r2SCAN run on famatinite Cu3SbS4 (I-42m, #121), -2% [100] uniaxial strain finished: lowest optical phonon at the zone centre (negative if imaginary) = 72.55 cm⁻¹
r2SCAN run on CdCN2 (R-3m, #166) finished: volume = 13.2 Å³/atom; vs experiment: volume = 13.10 Å³/atom (diffraction)
r²SCAN+rVV10 run on TiNbRuAl5 (P4/mmm, #123) finished: volume = 15.2 Å³/atom
SevenNet-l3i5 (machine-learned potential) run on CaLiYIn (F-43m, #216) finished: shear modulus (Hill average) = 14.57 GPa, Young's modulus (Hill average) = 38.78 GPa, elastic constant C11 = 49.28 GPa, elastic constant C12 = 32.76 GPa, elastic constant C44 = 21.30 GPa, Poisson's ratio (Hill average) = 0.331